Simulation summary

CeLaH$_6$ [R-3m] (-1.2% equibiaxial strain in (11-20)) was studied in GGA-PBEsol, where its total magnetic moment per atom equals 0.13 μB/atom.

Within LDA+U, cobalt chloride [C2/m] (remark: not the ground state) is found to have a total magnetic moment per atom of 0.00 μB/atom.

NiFe [C2/m] (+1.5% biaxial strain in the (100) plane) was studied in r²SCAN, where its total magnetic moment per atom equals 1.79 μB/atom. In the lab, unstrained Fe0.5Ni0.5 (alloy, Fm-3m) shows a saturation moment per atom of 1.65 μB (magnetisation).

Within rev-vdW-DF2, Re2SeTe3 [P3m1] is found to have a total magnetic moment per atom of 0.09 μB/atom.

Within r²SCAN, Fe$_3$Ir [Cmmm] (P = 4 GPa) is found to have a total magnetic moment per atom of 2.32 μB/atom.

Within PBE+U, CrCu$_3$F$_6$ [I4/mmm] is found to have a total magnetic moment per atom of 0.00 μB/atom.

VSn2S6 [P-3m1] was studied in LDA, where its total magnetic moment per atom equals 0.11 μB/atom.

WVSeTe3 [P3m1] was studied in LDA, where its total magnetic moment per atom equals 0.12 μB/atom.